First-principles data

[DFT (PBEsol)] ordered Ga0.75Al0.25N (P3m1, no. 156), Ge_N (site 3 of 4), 1/16 substitution: lattice constant a = 3.201 Å, lattice constant c = 10.55 Å, mean distance from the doped site to its 4 nearest neighbours = 2.241 Å, change in volume per atom = 5.049 %
[DFT (PBEsol)] β-ZrSi (Cmcm, no. 63): volume = 17.2 Å³ per atom; vs lab value: volume 17.49 Å³/atom (diffraction)
[PBE+D3(BJ)] BiInSe3 (C2/m, no. 12): mean spacing of the layers = 9.334 Å
[DFT (PBEsol)] Zr4AlPb (P-6m2), Hf substituting for Zr (next to 2 Al, 3 Pb and 6 Zr), 1 in 24: lattice constant a = 4.983 Å, lattice constant c = 5.887 Å, mean distance from the doped site to its 11 nearest neighbours = 3.082 Å, change in volume per atom = -0.131 %